Simulation summary

Experimentally, Ti2Ga (P63/mmc) has a volume of 16.15 Å³/atom (diffraction). DFT-PBEsol predicts that Ti2Ga (space group P63/mmc) has a volume per atom of 15.5 Å^3/atom.
rVV10 gives Ti3TeSe (space group Cmcm) a volume per atom of 21.3 Å^3/atom.